Simulation summary

Au9InSn2 (space group P2), +3.6% biaxial strain in the (001) plane
functional: DFT-r2SCAN
atomic volume: 19.2 Å^3/atom

CuAu-type copper indium selenide
functional: DFT-r2SCAN
atomic volume: 24.6 Å^3/atom
measured: CuInSe2 (I-42d): volume 24.29 Å³/atom (diffraction)

HfTi3N4 (space group Cmmm)
functional: SCAN
density of states N(E) averaged over approximately E_F ± 0.2 eV: 0.404 states/eV per atom

Sc4YInN6 (space group Pm)
functional: MACE-MPA-0 (machine-learned potential)
bulk modulus B: 177 GPa

Co2Ni3Si10 (space group I4/mmm), -2.25% biaxial strain in the (001) plane
functional: DFT-PBEsol
density of states N(E) averaged over approximately E_F ± 0.4 eV: 0.171 states/eV per atom
energy relative to the unstrained structure: 9.699 meV per atom
average in-plane stress (σ_xx + σ_yy)/2 (tensile > 0): -5.643 GPa

AlGaAs2 (space group P3m1)
functional: PET-MAD-S 1.6 (machine-learned potential)
atomic volume: 22.9 Å^3/atom

aluminium arsenide
functional: WC
calculated bandgap energy: 1.33 eV
measured: band gap 2.15 eV (300 K)

B2 ScAl (space group Pm-3m), +4.5% biaxial strain in the (111) plane
functional: DFT-PBE
remark: without LO-TO splitting
ω_max(Γ): 279 cm^-1

cubic hafnium dioxide
functional: GW (G₀W₀@PBE)
calculated minimum direct energy gap: 5.258 eV
measured: HfO2 (monoclinic, P21/c): smallest direct gap 5.61 eV (powder, 300 K, diffuse reflectance)

Pb4S3Se (space group R-3m)
functional: PBE0
calculated minimum direct energy gap: 1.506 eV

SrAl2ZrO6 (space group R32), at 3 GPa
functional: DFT-PBE
remark: doubtful
hole effective mass (harmonic mean over directions): 1.971 m_0

germanium monotelluride, sheet, +1% biaxial strain in its plane
functional: PBE+SOC
EA: 3.37 eV

Sr2RhVO6 (space group Fm-3m)
functional: PBE+U
atomic volume: 12.0 Å^3/atom

wüstite (ferrous oxide), +1.12% shear strain between [110] and [001]
functional: DFT-PBE
average nearest-neighbor distance: 2.155 Å
shortest center-to-vertex distance in the Fe coordination polyhedron: 2.155 Å
longest Fe bond length in the first coordination shell: 2.155 Å

BaGa2As2 (space group P21/c), -3% biaxial strain in the (010) plane
functional: DFT-PBEsol
calculated minimum direct energy gap: 1.247 eV

In2BP2As (space group Imm2)
functional: DFT (LDA)
enthalpy of formation: -0.07 eV atom⁻¹

MgSnS2, sheet
functional: DFT-r2SCAN
remark: doubtful
EA: 4.40 eV

La2RuAlO6 (space group I4/m)
functional: DFT-r2SCAN
net magnetization: 0.10 μB/atom

PbSi3C2Ge2 (space group Cmm2), -2% uniaxial strain along [001]
functional: DFT-PBE
atomic volume: 17.2 Å^3/atom

GaAlSb2 (space group P-4m2)
functional: DFT-PBE
Hill-averaged shear modulus G_H: 29.52 GPa
isotropic Young's modulus in the Voigt–Reuss–Hill (VRH) scheme: 73.12 GPa
elastic tensor component C11: 90.70 GPa
elastic tensor component C12: 16.61 GPa
elastic tensor component C13: 32.61 GPa

Co5Ag6Au (space group P3m1), on the lattice of Co5Ag6Cu
functional: DFT-PBE
density of states N(E) averaged over approximately E_F ± 0.4 eV: 0.769 states/eV per atom
spin polarization near the Fermi level: -61.79 %
maximum spin magnetic moment on a single atom: 1.850 Bohr magnetons

rutile germanium oxide, +1.6% uniaxial strain along [100]
functional: DFT (LDA)
energy relative to the unstrained structure: 1.271 meV per atom
tension-positive uniaxial stress: 2.955 GPa

Mg4SSe2Te (space group P3m1)
functional: PBE0
calculated minimum direct energy gap: 3.110 eV

CdZn2S3 (space group I-4m2)
functional: PBE+D3
calculated bandgap energy: 1.53 eV